Simulation summary

Crystal & Space group & Functional & Remark & Result & experimental value \\
\hline
α-Zn3P2 & - & r²SCAN+D3 & - & calculated direct band gap 0.68 eV & band gap = 1.5 eV \\
tellurobismuthite (Bi2Te3) & - & vdW-DF3-opt2 & - & calculated direct band gap 0.28 eV & smallest direct gap = 0.18 eV \\
ZnWO4 & P2/c, #13 & r2SCAN meta-GGA & - & compression modulus 162 GPa & bulk modulus = 145 GPa (wolframite) \\
Rh2VSn & I4/mmm, #139 & HSE06 hybrid DFT & - & atomic volume 15.2 Å3/atom & volume = 15.04 Å³/atom (diffraction) \\
chalcopyrite ZnSiP2 & I-42d & HSE06+D3 & of the electrons alone, at long wavelengths & optical refractive index 2.97; optical anisotropy Δn 0.00534 & refractive index = 3.06 (at 900 nm, in the basal plane, 300 K), size of the birefringence = 0.007 (at 2066 nm, 300 K) \\
antifluorite Mg2Ge & - & LAK & - & atomic volume 21.7 Å3/atom & - \\
V2AlC MAX phase & - & optB86b-vdW & the same as without the splitting, since it is a metal in optB86b-vdW & highest Γ phonon frequency (with NAC) 706 cm^-1 & - \\
spinel ZnCr2Se4 & - & PBE0 & - & unit-cell edge length a 10.542 Å & a = 10.497 Å (spinel) \\